First-principles data

[PBE+D3(BJ)] body-centered tetragonal In: mean atomic volume = 26.4 Å3/atom; vs measured: volume = 25.49 Å³/atom (diffraction)
[GGA-PBE] WTaO4, two-dimensional crystal: electron work function = 7.11 eV
[SevenNet-0 (machine-learned potential)] NbWC2 (space group R-3m, #166): enthalpy of formation = -0.19 eV atom⁻¹
[GGA-PBE] Al3PAs2 (space group P3m1, #156): aggregate shear-wave velocity V_S = 3.627 km s⁻¹, elastic Debye temperature θ_D = 424.2 K
[MACE-MPA-0 (machine-learned potential)] Ga2Al2PN3 (space group Pmm2): compression modulus = 131 GPa
[GGA-PBEsol] WHfLi2O6 (space group P4/m, #83) (remark: without LO-TO splitting): top zone-centre optical mode = 883 cm^-1
[WC] ZnMgO2 (space group R-3m, #166), +1% biaxial strain in the (0001) plane (remark: doubtful): harmonic average of the effective mass of holes over crystal directions = 1.111 m0
[GGA-PBEsol] CsCl-type AuCs (space group Pm-3m, #221), at 4 GPa: electron effective mass m* = 0.16 m0